First-principles data

[r²SCAN+rVV10] SrTeSe3 (Pnma): ΔH_f = -0.97 eV per atom
[r2SCAN meta-GGA] CePmN2 (Fd-3m): mass density = 7.94 g/cm3, E_hull (compound itself excluded from the hull) = -3 meV per atom, total density of states (TDOS) at E_F = 0.59 per eV per atom
[HSE06 with spin-orbit coupling] PbLaS (P4/nmm): HSE06 band gap reduction due to spin-orbit coupling = 0.00 eV
[r2SCAN meta-GGA] MgGa2Te4 (I-4): net magnetic moment μ = 0.00 Bohr magnetons per atom
[r2SCAN meta-GGA] BaSrInTaO6 (I-4): ΔH_f = -2.96 eV per atom
[r2SCAN meta-GGA] RhAuSn4 (P4/mmm), (001) surface: electron work function = 4.37 eV
[r2SCAN meta-GGA] MgTa2O6 (P-31m): B_0 = 138 GPa; vs measured: MgTa2O6 (P42/mnm): bulk modulus = 205.8 GPa (powder, high-pressure synchrotron X-ray diffraction)
[r2SCAN meta-GGA] CdGa7Al7PbAs16 (C2), (1 0 0)-oriented surface: surface energy per unit area = 0.72 J m-2
[r²SCAN+rVV10] CsHf2Zr2N5 (R-3m): mass density = 8.91 g/cm3, E_hull (compound itself excluded from the hull) = 26 meV per atom, energy of cohesion = 6.74 eV per atom, total density of states (TDOS) at E_F = 0.19 per eV per atom
[r²SCAN+U] Fe2W2MoO12 (C2/c): ΔH_f = -1.96 eV per atom
[HSE06+D3] Cs2Li3CuTe3 (C2/m): cell volume per atom = 27.0 Å³ per atom
[the study of doping limits (r²SCAN+rVV10, against HSE06's band edges)] NaMg2Al2SbTe4 (C2): p-type doping limit above the VBM = 1.21 eV, n-type Fermi-level pinning position below the conduction band edge = 0.83 eV, min(n-type doping limit below CBM, p-type doping limit above VBM) = 0.83 eV
[HSE06 hybrid DFT] Si4O5(BO3)2 (P1): calculated E_gap = 7.79 eV
[HSE06 hybrid DFT] In3VO7 (R3m): calculated E_gap = 4.26 eV
[r²SCAN+rVV10] Nb2MoO6(SO4)2 (R-3): mass density = 3.88 g/cm3, E_hull (compound itself excluded from the hull) = 24 meV per atom, energy of cohesion = 5.52 eV per atom
[r2SCAN meta-GGA] Ba2CdO3 (Cmc2_1): ΔH_f = -2.23 eV per atom
[r2SCAN meta-GGA] Cs2PbTe2 (P-1): ΔH_f = -0.94 eV per atom
[r2SCAN meta-GGA] CsCl-type IrAl: mass density = 13.60 g/cm3, E_hull (compound itself excluded from the hull) = -131 meV per atom, energy of cohesion = 6.39 eV per atom, total density of states (TDOS) at E_F = 0.18 per eV per atom; vs measured: density = 13.709 g/cm³ (X-ray)
[r2SCAN meta-GGA] weberite-type Y3TaO7 (C222_1): cell volume per atom = 13.3 Å³ per atom; vs measured: volume = 13.17 Å³/atom (diffraction)
[HSE06+D3] Cs2AlAsS (Pbam): ΔH_f = -1.05 eV per atom
[r2SCAN meta-GGA] Cu2SnSb2 (P6_3/mmc): ΔH_f = 0.08 eV per atom
[r²SCAN+rVV10] MgIn2 (I4_1/amd), spin-paired calculation: mass density = 6.00 g/cm3, energy of cohesion = 2.46 eV per atom, total density of states (TDOS) at E_F = 0.362 per eV per atom
[r2SCAN meta-GGA] WReAlSi3 (Amm2): mass density = 9.91 g/cm3, E_hull (compound itself excluded from the hull) = 41 meV per atom, energy of cohesion = 5.89 eV per atom, total density of states (TDOS) at E_F = 0.06 per eV per atom
[r2SCAN meta-GGA] AuGe6P6 (C2/m), (001) surface: electron work function = 4.23 eV
[r2SCAN meta-GGA] Si5O4Se6 (I-4): B_0 = 11 GPa
[r²SCAN+rVV10] Ga6AlAs4Te4 (F-43m): shear modulus G = 18 GPa, Young's modulus = 48 GPa
[r2SCAN meta-GGA] Y5TaWO12 (P-1): mass density = 6.60 g/cm3, E_hull (compound itself excluded from the hull) = 38 meV per atom, energy of cohesion = 7.22 eV per atom
[RPBE] Pb6Zr15N10 (P-3m1), (0001)-oriented surface (remark: on (0001), next to Pb): E_a(H2O(g) dissociative adsorption, RPBE) = 2.26 eV, E_TS for H2O dissociation in RPBE = 2.26 eV, dissociative chemisorption energy of H2O with fragments on neighbouring sites at the RPBE level = 2.03 eV
[r²SCAN+U] zeta-V2O5 (C2/m): cell volume per atom = 12.5 Å³ per atom; vs measured: V2O5 (Pmmn): volume = 12.80 Å³/atom (292 K, diffraction)
[r2SCAN meta-GGA] Hf3Ni2Si3 (Cmcm), (0 1 0)-oriented surface, spin-paired calculation: surface energy per unit area = 2.11 J m-2
[r2SCAN meta-GGA] Ba3Sr9Bi4Br12 (Pmmm): net magnetic moment μ = 0.00 Bohr magnetons per atom
[r2SCAN meta-GGA] TaAs2 (C2/m): net magnetic moment μ = 0.00 Bohr magnetons per atom